Calculated properties

According to PBE, Hg1 Pb4 Rh1 in I422, No. 97 (-0.75% [100] uniaxial strain) has a volume per atom of 26.1 Å3/atom. At the MACE-MPA-0 (machine-learned potential) level, Ba2 O6 Ti1 Zr1 in Pmm2, No. 25 shows a volume per atom of 14.5 Å3/atom. According to PBEsol, Sn7Si9 in R3m (-4.5% biaxial strain in the (0001) plane) has a volume per atom of 24.4 Å3/atom. According to bond-order (force field), cubic zinc telluride (biaxially strained by +0.8% in the (001) plane) has a volume per atom of 27.6 Å3/atom. When unstrained ZnTe (F-43m) is measured, the volume is 28.22 Å³/atom (diffraction). According to MACE-MPA-0 (machine-learned potential), C3 N1 Zr4 in R-3m, No. 166 (biaxially strained by +0.8% in the (10-10) plane) has a volume per atom of 13.1 Å3/atom. At the PBE level, Al1 N2 Sc1 in P3m1, No. 156 (16 GPa) shows a volume per atom of 11.0 Å3/atom. According to PBE, Al2 In1 N4 Sc1 in P3m1, No. 156 has a volume per atom of 13.0 Å3/atom. At the PBEsol level, Nb2CN in P3m1 (+1.2% uniaxial strain along [1-100]) shows a volume per atom of 13.4 Å3/atom. At the PBEsol level, triiron nitride in P6₃22, No. 182 (biaxially strained by -2% in the (11-20) plane) shows a volume per atom of 9.5 Å3/atom. Measurements on unstrained Fe3N (P6322) find a volume of 10.58 Å³/atom (diffraction). According to PET-OMat-S (machine-learned potential), lanthanum oxyselenide in P-3m1, No. 164 (-2% [0001] uniaxial strain) has a volume per atom of 20.8 Å3/atom. Experiment gives unstrained La2O2Se (P-3m1) a volume of 20.44 Å³/atom (diffraction). According to SevenNet-0 (machine-learned potential), C2 Ta1 V1 in P4/mmm, No. 123 has a volume per atom of 10.2 Å3/atom. According to LDA, CuPt-ordered In₂AsSb in R3m, No. 160 has a volume per atom of 30.7 Å3/atom. According to rigid-ion Morse (force field), scandium aluminate in R32, No. 155 (biaxially strained by +2% in the (0001) plane) has a volume per atom of 10.3 Å3/atom. Experiment gives unstrained ScAlO3 (Pnma) a volume of 9.30 Å³/atom (diffraction). At the r2SCAN level, O8 Si1 Sn3 in R-3, No. 148 (+2% [11-20] uniaxial strain) shows a volume per atom of 10.2 Å3/atom. According to LDA, Al1 Ga3 N3 P1 in P3m1, No. 156 has a volume per atom of 13.0 Å3/atom. At the LDA level, As1 Ga2 Sb1 in P-4m2, No. 115 shows a volume per atom of 24.8 Å3/atom. According to r2SCAN, BaCaSn2O6 in P4/mmm has a volume per atom of 13.6 Å3/atom. According to PBE, HfN in P63/mmc has a volume per atom of 12.0 Å3/atom. Experiment gives HfN (Fm-3m) a volume of 11.53 Å³/atom (diffraction). According to AM05, α-cesium lead triiodide has a volume per atom of 50.9 Å3/atom. As measured, CsPbI3 (Pnma) has a volume of 44.39 Å³/atom (293 K, diffraction). According to PET-OMat-S (machine-learned potential), iron diantimonide in I4/mcm, No. 140 (remark: not the ground state) has a volume per atom of 20.0 Å3/atom. Experiment gives FeSb2 (Pnnm) a volume of 20.32 Å³/atom (diffraction). At the PET-MAD-S 1.6 (machine-learned potential) level, In1 Na5 S4 in P2₁/m, No. 11 (biaxially strained by +0.75% in the (010) plane) shows a volume per atom of 23.4 Å3/atom. At the r2SCAN+rVV10 level, Ti2Ru4PtAl3 in R3m (-3% uniaxial strain along [0001]) shows a volume per atom of 13.6 Å3/atom. According to PBEsol, Cu4In3GaO8 in P2/m (+3% uniaxial strain along [100]) has a volume per atom of 13.2 Å3/atom. At the PBEsol level, Br6 Cs2 Ge1 Sn1 in P4/mmm, No. 123 shows a volume per atom of 35.8 Å3/atom.